Calculated properties

crystal	symmetry	case	method	remark	result	experiment
LaScTe	P4/nmm, no. 129	-	DFT-PBEsol	doubtful: the average over energy may be far from the value at the Fermi level itself, and can even change the other way	density of states within about 0.2 eV of the Fermi level 0.872 states/eV per atom	-
ordered TiP₀.₂₅Sb₀.₇₅	Cmmm, no. 65	-	DFT-r2SCAN	-	volume 20.1 Å³ per atom	-
TiCr2	Fd-3m	-1.5% biaxial strain in the (001) plane	MACE-MPA-0 (machine-learned potential)	-	volume 13.4 Å³ per atom	unstrained TiCr2 (P63/mmc): volume 14.05 Å³/atom (diffraction)
CaScSe₂	R3̄m, no. 166	-	DFT-r2SCAN	-	resistivity at 300 K 31.3 μΩ cm	-